First-principles data

LaNiGe₂ (space group Cmcm) by r²SCAN+rVV10 -> calculated electronic band gap 0.0 eV
HgCd3S4 (space group P-43m) by hybrid DFT (HSE06) -> calculated electronic band gap 1.7 eV
SrBe₂N₂ (space group I4/mcm) by hybrid DFT (HSE06) -> calculated electronic band gap 3.1 eV
cubic AlP by hybrid DFT (HSE06) -> calculated electronic band gap 2.3 eV [measured: band gap = 2.45 eV (300 K)]
Cu₂CdSnTe₃Se (space group Cm) by hybrid DFT (HSE06) -> calculated electronic band gap 0.6 eV
CdS (space group P6₃mc) by G0W0 with spin-orbit coupling -> calculated electronic band gap 2.4 eV [measured: CdS (hexagonal (greenockite)): band gap = 2.42 eV (direct)]
mu-Ta₇Ni₆ by DFT (r2SCAN) -> calculated electronic band gap 0.0 eV
Hf₁₅ReO₃₂ (space group P1) by DFT (r2SCAN) -> calculated electronic band gap 0.8 eV
BiIn₂AsS₆ (space group P2₁) by DD-RSH-CAM with spin-orbit coupling -> calculated electronic band gap 1.5 eV
HgCd5O6 (space group C2/m) by r²SCANh -> calculated electronic band gap 0.2 eV
Y₂ThN (space group Immm) by r²SCAN+rVV10 -> calculated electronic band gap 0.0 eV
TiO2 (space group P3221) by hybrid DFT (HSE06) -> calculated electronic band gap 5.2 eV [measured: TiO2 (phase not stated): band gap = 3.0 eV (298 K)]
In₂₄RuAs₇Se₂₄ (space group P1) by r²SCAN+rVV10 -> calculated electronic band gap 0.2 eV
Zr₃Mo₈SiO₃₂ (space group C2) by DD-r²SCANH with spin-orbit coupling -> calculated electronic band gap 4.8 eV
CdZn3Se4 (space group P-43m) by HSE06 with spin-orbit coupling -> calculated electronic band gap 2.0 eV [measured: CdZn3Se4 (alloy, F-43m): band gap = 2.46 eV (film, 15 K, photoluminescence)]
MgAl₂O₄ spinel (space group Fd3̄m) by DFT-LDA -> calculated electronic band gap 5.5 eV